Calculated properties

| compound | symmetry | system | method | result | lab value |
|---|---|---|---|---|---|
| Ta2SiC | P63/mmc | (10-12) slab | DFT (r2SCAN) | work function φ 4.03 eV | - |
| V5Ge3 | I4/mcm | - | DFT (r2SCAN) | largest local moment 1.05 μB; magnetisation μ0M 0.00 T; magnitude of the spin polarization at the Fermi level 0.00 %; energy of the lowest non-ferromagnetic order relative to the ferromagnetic state -20 meV per magnetic atom | - |
| Sc3C2 | Fddd | (010) surface | DFT (PBEsol) | specific surface energy 1.28 J/m² | - |
| ScRbTe2 | R-3m | - | r2SCANh | V/N 34.2 A^3/atom | - |
| Sn2Ti3C2 | P-3m1 | (0001) slab | DFT (r2SCAN) | work function φ 5.00 eV | - |
| SnIn2Pd2Rh4Mn3 | Pmmn | - | DFT (r2SCAN) | V/N 15.6 A^3/atom | - |
| MgHfO3 (magnesium hafnate) | Pna21 | - | hybrid DFT (HSE06) | theoretical electronic band gap 6.45 eV | - |
| ZnPt3O6 | Cmmm | - | the study of doping limits (r2SCAN, against HSE06's band edges) | Fermi-level limit for hole doping, measured upward from the top of the valence band -0.96 eV; n-type doping limit (E_CBM − EF) 0.55 eV | - |
| Mg3ZnO4 | Pm-3m | - | a hybrid's calculation of manganese's light (HSE06 ΔSCF on r2SCAN+U's structure, scaled to measurement) | luminescence energy of divalent manganese 1.63 eV | - |
| Sn6IrMg6La4 | Im-3m | (100) slab | DFT (r2SCAN) | specific surface energy 0.91 J/m² | - |
| MoSi7Se8S7F | P1 | - | r2SCAN+rVV10 | formation enthalpy -0.66 eV/atom | - |
| Pd5Mg4Sb4 | R3m | - | r2SCAN+rVV10 | magnetization M 0.00 Bohr magnetons per atom | - |
| RhSb2 | P21/c | (11-1) surface | r2SCAN+rVV10 | work function φ 4.57 eV | - |
| Li3InN2 | Ia-3 | ion: Li, by: vacancy, directions: 3 | a search for hops corrected in HSE06 (with a learned potential, which alone relaxed some or all structures) | HSE06 migration energy for three-dimensional vacancy-mediated Li diffusion 0.10 eV | - |
| Al12Cd4BaSe9S12 | Pmn21 | - | r2SCAN+rVV10 | magnetization M 0.00 Bohr magnetons per atom | - |
| Au2Ti3C2 | R-3m | (0001) slab | the study of adsorption in HSE06+D4 (starting from r2SCAN's structures) | energy of adsorption of oxygen from D4-corrected HSE06 2.89 eV | - |
| SnHfSe4 | Pmc21 | - | r2SCAN+rVV10 | magnetization M 0.00 Bohr magnetons per atom | - |
| Ga5Os2Si | Pnnm | - | DFT (r2SCAN) | ρ 8.95 g/cm³; E_compound − E_competing phases 120 meV/atom; energy of cohesion 4.58 eV/atom; total density of states (TDOS) at EF 0.55 per eV per atom | - |
| BiScO4 | I41/a | - | DFT (r2SCAN) | magnetization M 0.00 Bohr magnetons per atom | - |
| Zn6RhRu | Fm-3m | - | DFT (r2SCAN) | V/N 13.4 A^3/atom | - |
| Ti2GeSe | Pmma | (011) slab | r2SCAN+rVV10 | specific surface energy 1.42 J/m² | - |
| zinc-blende GaP | F-43m | - | hybrid DFT (HSE06) | theoretical electronic band gap 2.25 eV | band gap = 2.26 eV (cubic, 300 K) |
| KCs2 | P42/mnm | (101) slab | DFT (r2SCAN) | specific surface energy 0.08 J/m² | - |
| Eu3Li3Te2O12 | Ia-3d | - | DFT (r2SCAN) | ρ 6.38 g/cm³; E_compound − E_competing phases -45 meV/atom; energy of cohesion 4.80 eV/atom | - |
| CaCs3H5 | Immm | - | r2SCAN+rVV10 | ρ 3.32 g/cm³; E_compound − E_competing phases 17 meV/atom; energy of cohesion 2.22 eV/atom | - |
| WTi3C4 | Cmmm | - | DFT (r2SCAN) | V/N 10.1 A^3/atom | - |
| orthorhombic IrSrO3 | - | (120) slab | DFT (r2SCAN) | specific surface energy 1.26 J/m² | - |
| TcMo4As4 | I4/m | (110) slab | RPBE | DFT-RPBE adsorption energy E_ads of H -0.04 eV; RPBE adsorption energy difference ΔE_H − ΔE_OH 0.18 eV | - |
| Rh3PdIn4 | Im-3m | - | r2SCAN+rVV10 | ρ 11.01 g/cm³; E_compound − E_competing phases 18 meV/atom; energy of cohesion 4.59 eV/atom; total density of states (TDOS) at EF 0.63 per eV per atom | - |
| Cu2Sc2O5 | Pna21 | - | DFT (r2SCAN) | magnetization M 0.00 Bohr magnetons per atom | - |
| Hf3SiB4 | P-6m2 | - | DFT (r2SCAN) | shear modulus of elasticity 174 GPa; Young's modulus (Y) 409 GPa | - |
| LiTaIrIn | F-43m | - | DFT (r2SCAN) | V/N 15.8 A^3/atom | - |